According to LDA, B2 ScRh (space group Pm-3m, #221) has an E_f of -1.03 eV/atom. Experiment gives ScRh (Pm-3m) a formation enthalpy of -0.9794 eV/atom (powder, direct synthesis calorimetry).
According to AM05, Cs5P5Se12 (space group P-4, #81) has an average volume per atom of 35.1 Å³ per atom. When it is measured, the volume is 33.46 Å³/atom (292 K, diffraction).
At the vdW-DF3-opt2 level, Pb5S2I6 (space group C2/m, #12) shows an E_f of -0.61 eV/atom.
According to BLYP, UAs2 (space group P4/nmm) has an E_f of -0.64 eV/atom. When it is measured, the formation enthalpy is -252 kJ/mol (298 K).
According to rev-vdW-DF2, Eu (space group Im-3m, #229) (remark: in its own antiferromagnetic order) has a net magnetization of 0.00 μB/atom.
According to PBEsol-1/2, RbSb (space group P212121) (on the r2SCAN+rVV10 structure) has a theoretical Eg (direct) of 0.76 eV. Measurements on RbSb (P212121) find a band gap of 0.88 eV.
At the PBE level, YbFe2O4 (space group R-3m, #166) shows a longitudinal elastic wave velocity of 5.57 km s⁻¹, a transverse sound velocity vt of 2.71 km s⁻¹ and a Debye temperature (ΘD) of 389 K.
According to MS2, SrGe2 (space group P-3m1) has a theoretical bandgap energy of 0.00 eV.
According to vdW-DF2, Cr3Ir (space group Pm-3n, #223) (remark: in its own antiferromagnetic order) has a net magnetization of 0.00 μB/atom.
According to PBEsol, BaGa4Se7 (space group Pc) has a cell parameter a of 7.616 Å, a unit-cell parameter b of 6.501 Å, a lattice parameter c of 14.654 Å and an angle between the a and c axes of 121.08 degrees. Measurements on it find a = 7.625, b = 6.511, c = 14.702 Å (X-ray diffraction, on the paper's own axes).
According to G0W0@HSE06, paraelectric SbSI (geometry: r2SCAN-rVV10) has a theoretical Eg (direct) of 2.70 eV. Experiment gives it a smallest direct gap of 1.88 eV (paraelectric, along c, 298 K, E parallel to c, absorption edge).
At the r²SCAN+D3 level, GdMnO3 (space group Pnma) shows a net magnetization of 0.60 μB/atom.
According to PBE, P2Se5 (space group P21/c) has an E_f of -0.03 eV/atom.
According to an optimally tuned hybrid, C (space group Fd-3m, #227) (geometry optimized with r2SCAN) has a theoretical Eg (direct) of 7.56 eV. As measured, it has a smallest direct gap of 7.3 eV (ultraviolet reflectance with Kramers-Kronig analysis).
At the rVV10 level, K2Ca(CO3)2 (space group R-3m, #166) shows an isotropic shear modulus of 23.4 GPa, a Young's modulus (isotropic average) of 61.6 GPa, an isotropic Poisson ratio ν of 0.316, a C11 of 132 GPa, a C12 of 44.4 GPa and a C13 of 34.8 GPa.
According to r²SCANh, BaTe4O9 (space group C2/c, #15) has a high-frequency dielectric constant ε∞ of 3.88.
At the r²SCANh level, L12 TaRh3 shows a cell parameter a of 3.852 Å. Measurements on it find a = 3.86 Å.
At the PBE+U level, scheelite-type BaMoO4 shows an E_f of -2.65 eV/atom. As measured, it has a formation enthalpy of -1507.5 kJ/mol (298 K).
At the CAM-B3LYP level, T′-Nd2CuO4 (space group I4/mmm) (on the r2SCAN+U structure) (remark: 4f levels left out) shows a theoretical bandgap energy of 5.31 eV.
At the PBEsol level, CuHg(SeO3)2 (space group P2_1/c, #14) shows an E_f of -0.70 eV/atom.
At the rev-vdW-DF2 level, delafossite AgInO2 (space group R-3m) shows a theoretical Eg (direct) of 0.99 eV. When AgInO2 (R-3m) is measured, the smallest direct gap is 3.0 eV (3-layer polytype, powder, diffuse reflectance).
According to r²SCAN+D3, Rb2CuCl4 (space group Cmce, #64) has a net magnetization of 0.14 μB/atom.
According to B3LYP, skutterudite IrAs3 has a cell parameter a of 8.618 Å. As measured, it has a = 8.467 Å.
At the rev-vdW-DF2 level, In2Te3 (space group Imm2, #44) shows a cell parameter a of 4.402 Å, a unit-cell parameter b of 13.202 Å and a lattice parameter c of 6.230 Å.
At the optB88-vdW level, alpha-Mn2SiO4 shows a theoretical Eg (direct) of 1.40 eV.
At the MS2 level, C15 TaCo2 (space group Fd-3m, #227) shows an average volume per atom of 12.6 Å³ per atom. As measured, it has a volume of 12.59 Å³/atom (diffraction).
According to PBE, ErFeO3 (space group Pnma) (remark: 4f moments left out) has a Fe spin moment of 3.52 μB. In the lab, it shows an ordered moment of 4.6 μB (for Fe, 43 K).
At the SCAN level, Nb2AlC MAX phase (remark: without LO-TO splitting) shows an ω_max(Γ) of 638 1/cm.
According to an optimally tuned hybrid with spin-orbit coupling, Sr2SnS3F2 (space group Pnma, #62) (geometry optimized with r2SCAN) has a theoretical bandgap energy of 4.09 eV. In experiments on Sr2SnS3F2 (orthorhombic), the band gap is 3.06 eV.
At the revTPSS level, SrIn2As2 (space group P6_3/mmc, #194) shows a C33 of 82.4 GPa, a C44 of 27.4 GPa and a C66 of 29.7 GPa.
At the r²SCAN+D3 level, Ni2VGa (space group Fm-3m, #225) shows a cell parameter a of 5.710 Å. Experimentally, Ni2VGa (Fm-3m) has a = 5.806 Å (diffraction).
According to r²SCAN0, rock salt NaBr (space group Fm-3m, #225) has a TO phonon frequency at Γ of 138 1/cm. Experimentally, it has a zone-centre TO phonon of 134 cm⁻¹ (infrared reflectivity oscillator fit).